DFT results

According to r2SCAN, orthorhombic Mo₃NbC₃Si (Immm, orthorhombic) has a density of 7.728 g/cm^3, an avg. NN distance rNN of 2.203 Å, a unit-cell parameter a of 4.582 Å, a cell length b of 4.625 Å, a c-axis lattice parameter of 9.021 Å and a mean distance d_avg of the 6 nearest atoms from the Mo site of 2.288 Å. At the PBEsol level, orthorhombic Ba₂SrHf₃O₉ (Cmmm, orthorhombic) shows a density of 8.065 g/cm^3, an avg. NN distance rNN of 2.240 Å, a unit-cell parameter a of 5.873 Å, a cell length b of 17.60 Å, a c-axis lattice parameter of 4.150 Å and a mean distance d_avg of the 6 nearest atoms from the Hf site of 2.075 Å. At the PBEsol level, cubic MgIr₂O₄ (Fd3̄m, cubic) (+3% biaxial strain in the (001) plane) shows a density of 9.548 g/cm^3, an avg. NN distance rNN of 2.071 Å, a minimum first-shell coordination distance d_min of O of 2.070 Å, a longest O bond length in the first coordination shell of 2.084 Å and an ε⊥ (normal to the (001) plane) of -4.507 %. When ZrSiO4 (phase not stated) is measured, the density is 4.6 g/cm³ (293 K). According to PBE, hexagonal ZrSiO₄ (P6̄m2, hexagonal) has a density of 2.138 g/cm^3, an avg. NN distance rNN of 1.712 Å, a unit-cell parameter a of 5.876 Å, a c-axis lattice parameter of 9.521 Å and a mean distance d_avg of the 4 nearest atoms from the Zr site of 1.958 Å. At the PBEsol level, cubic Ta₃Mg (Pm3̄n, cubic) shows a density of 13.18 g/cm^3, an avg. NN distance rNN of 2.691 Å, a unit-cell parameter a of 5.229 Å and a mean distance d_avg of the 12 nearest atoms from the Mg site of 2.923 Å. At the LDA level, trigonal Ti₃Nb₃C₂N₄ (P3m1, trigonal) shows a density of 6.993 g/cm^3, an avg. NN distance rNN of 2.125 Å, a unit-cell parameter a of 3.036 Å, a c-axis lattice parameter of 14.95 Å and a mean distance d_avg of the 6 nearest atoms from the Nb site of 2.183 Å. At the PBEsol level, hexagonal ordered Ge₀.₅Si₀.₅O₂ (P6₃mc, hexagonal) shows a density of 2.412 g/cm^3 and an avg. NN distance rNN of 1.628 Å. According to PBE, tetragonal Cs₂PbSnBr₆ (P4/mmm, tetragonal) has a density of 4.199 g/cm^3, an avg. NN distance rNN of 3.210 Å, a unit-cell parameter a of 5.962 Å, a c-axis lattice parameter of 11.92 Å and a mean distance d_avg of the 2 nearest atoms from the Br site of 2.981 Å. According to PBEsol, trigonal HfSi₂CGe₂ (P3m1, trigonal) has a density of 5.729 g/cm^3, an avg. NN distance rNN of 2.179 Å, a unit-cell parameter a of 3.773 Å, a c-axis lattice parameter of 9.213 Å and a mean distance d_avg of the 3 nearest atoms from the Hf site of 2.212 Å. Measurements on unstrained ZnS (α, cubic, F-43m) find a density of 4.09 g/cm³ (293 K). At the PBEsol level, zinc-blende ZnS (F-43m) (+2% biaxial strain in the (001) plane) shows a density of 4.145 g/cm^3, an avg. NN distance rNN of 2.333 Å, a minimum first-shell coordination distance d_min of S of 2.333 Å, a longest S bond length in the first coordination shell of 2.333 Å and an ε⊥ (normal to the (001) plane) of -2.472 %. According to PBEsol, CdSnSe2 (P-4m2) has a density of 4.963 g/cm^3, an avg. NN distance rNN of 2.715 Å, a unit-cell parameter a of 4.449 Å, a c-axis lattice parameter of 6.578 Å and a mean distance d_avg of the 4 nearest atoms from the Sn site of 2.880 Å. At the PBE+D3(BJ) level, monoclinic GaTaS₂Se₂ (Pm, monoclinic) shows a density of 5.968 g/cm^3, an avg. NN distance rNN of 2.435 Å, a unit-cell parameter a of 5.828 Å, a cell length b of 3.504 Å, a c-axis lattice parameter of 6.458 Å and a conventional unit cell angle β of 93.97 degrees. According to PBEsol, trigonal Li₂CuI₃ (P3̄m1, trigonal) has a density of 5.206 g/cm^3, an avg. NN distance rNN of 2.872 Å, a unit-cell parameter a of 4.097 Å, a c-axis lattice parameter of 10.05 Å and a mean distance d_avg of the 6 nearest atoms from the I site of 2.900 Å. At the PBE level, rhombohedral NaScSTe (R3m, rhombohedral) (R3m order with 50% unlike pairs) shows a density of 3.893 g/cm^3, an avg. NN distance rNN of 2.774 Å, a unit-cell parameter a of 8.157 Å and a c-axis lattice parameter of 20.22 Å. At the PBEsol level, tetragonal Sr₂PbSnO₆ (P4/mmm, tetragonal) shows a density of 6.942 g/cm^3, an avg. NN distance rNN of 2.218 Å, a unit-cell parameter a of 4.147 Å, a c-axis lattice parameter of 8.306 Å and a mean distance d_avg of the 12 nearest atoms from the Sr site of 2.934 Å. Measurements on LuS (Fm-3m) find a = 5.323 Å (cubic). According to PBE, rock-salt LuS (Fm3̄m, cubic) has a density of 8.802 g/cm^3, an avg. NN distance rNN of 2.693 Å, a unit-cell parameter a of 5.386 Å and a mean distance d_avg of the 6 nearest atoms from the Lu site of 2.693 Å. At the PBEsol level, tetragonal CaSrHf₂O₆ (P4/mmm, tetragonal) shows a density of 7.002 g/cm^3, an avg. NN distance rNN of 2.214 Å, a unit-cell parameter a of 4.099 Å, a c-axis lattice parameter of 8.197 Å and a mean distance d_avg of the 12 nearest atoms from the Ca site of 2.885 Å. At the PBE level, cubic Ti₃Sb (Pm3̄n, cubic) (-2% uniaxial strain along [110]) shows a density of 6.213 g/cm^3, an avg. NN distance rNN of 2.682 Å, a minimum first-shell coordination distance d_min of Ti of 2.605 Å, a longest Ti bond length in the first coordination shell of 3.263 Å and an average Poisson strain of 0.863 %. At the PBEsol level, RbOs₂O₆ β-pyrochlore (+3% uniaxial strain along [001]) shows a density of 7.053 g/cm^3, an avg. NN distance rNN of 2.048 Å, a minimum first-shell coordination distance d_min of Os of 1.902 Å, a longest Os bond length in the first coordination shell of 1.926 Å and an average Poisson strain of -0.822 %. According to PBEsol, rhombohedral RuCo₃Si₄ (R3, rhombohedral) has a density of 7.226 g/cm^3, an avg. NN distance rNN of 2.305 Å, a unit-cell parameter a of 6.315 Å, a c-axis lattice parameter of 7.790 Å and a mean distance d_avg of the 13 nearest atoms from the Ru site of 2.584 Å. According to PBEsol, In2PSb (R3m) has a density of 5.322 g/cm^3, an avg. NN distance rNN of 2.637 Å, a unit-cell parameter a of 4.379 Å, a c-axis lattice parameter of 43.10 Å and a mean distance d_avg of the 4 nearest atoms from the P site of 2.612 Å. When BaTiO3 (Pm-3m) is measured, the density is 6.02 g/cm³ (cubic) and a = 4.006 Å (diffraction). At the PBEsol level, cubic BaTiO3 (Pm-3m) shows a density of 6.122 g/cm^3, an avg. NN distance rNN of 2.157 Å, a unit-cell parameter a of 3.984 Å and a shortest Ti–X distance (X any atom) of 1.992 Å. According to PBE, hexagonal Bi₂InGaO₆ (P6̄m2, hexagonal) (remark: doubtful) has a density of 7.796 g/cm^3. According to PBE, monoclinic Na₂PbO₂ (C2/c, monoclinic) has a density of 4.643 g/cm^3, an avg. NN distance rNN of 2.224 Å, a unit-cell parameter a of 7.603 Å, a cell length b of 10.59 Å, a c-axis lattice parameter of 6.161 Å and a conventional unit cell angle β of 124.7 degrees. According to PBE, TiWSe5 (I4mm) has a density of 3.916 g/cm^3, an avg. NN distance rNN of 2.398 Å, a unit-cell parameter a of 6.696 Å, a c-axis lattice parameter of 11.85 Å and a mean distance d_avg of the 5 nearest atoms from the Ti site of 2.440 Å. According to PBEsol, cubic La₄ZnAs₄O (P4̄3m, cubic) (-3% biaxial strain in the (001) plane) has a density of 6.590 g/cm^3, an avg. NN distance rNN of 2.400 Å, a minimum first-shell coordination distance d_min of La of 2.368 Å, a longest La bond length in the first coordination shell of 2.368 Å and an ε⊥ (normal to the (001) plane) of 2.594 %. At the PBEsol level, cubic TaSTe (F4̄3m, cubic) shows a density of 7.953 g/cm^3, an avg. NN distance rNN of 2.568 Å, a unit-cell parameter a of 10.44 Å and a mean distance d_avg of the 3 nearest atoms from the Ta site of 2.412 Å. According to PBEsol, cubic SrVO3 (Pm-3m) (spins alternating (110) planes) has a density of 5.597 g/cm^3 and an avg. NN distance rNN of 2.062 Å. According to PBE, Cd2Bi (P-6m2) has a density of 8.707 g/cm^3, an avg. NN distance rNN of 3.146 Å, a unit-cell parameter a of 5.510 Å, a c-axis lattice parameter of 3.146 Å and a shortest Bi–X distance (X any atom) of 3.146 Å. At the PBEsol level, tetragonal Li₂CdSrH₆ (P4/mmm, tetragonal) shows a density of 3.844 g/cm^3, an avg. NN distance rNN of 1.929 Å, a unit-cell parameter a of 3.627 Å, a c-axis lattice parameter of 7.222 Å and a mean distance d_avg of the 12 nearest atoms from the Cd site of 2.538 Å. According to PBE, hexagonal LaAgZn (P6̄m2, hexagonal) has a density of 7.228 g/cm^3, an avg. NN distance rNN of 2.931 Å, a unit-cell parameter a of 4.757 Å, a c-axis lattice parameter of 3.659 Å and a mean distance d_avg of the 3 nearest atoms from the Zn site of 2.747 Å. At the PBEsol level, trigonal TaSiC₂ (P3m1, trigonal) (P3m1 order with 38% unlike pairs) shows a density of 7.964 g/cm^3, an avg. NN distance rNN of 1.959 Å, a unit-cell parameter a of 3.195 Å and a c-axis lattice parameter of 21.99 Å.